Simulation summary

Calculations on zinc-blende GaAs [F-43m] (+1% biaxial strain in the (001) plane) with GFN1-xTB (tight binding) (remark: without LO-TO splitting) yield a top optical phonon of 210 cm⁻¹. Experiment gives unstrained GaAs (F-43m) a highest zone-centre phonon of 269.1 cm⁻¹ (polycrystal, 295 K, micro-Raman). With r2SCAN+D4, we obtain for rhombohedral CdInAlO4 [R3m, #160] (remark: doubtful: the differences between the cells may be largely numerical noise or rounding) a mean electron mass of 0.26 electron masses.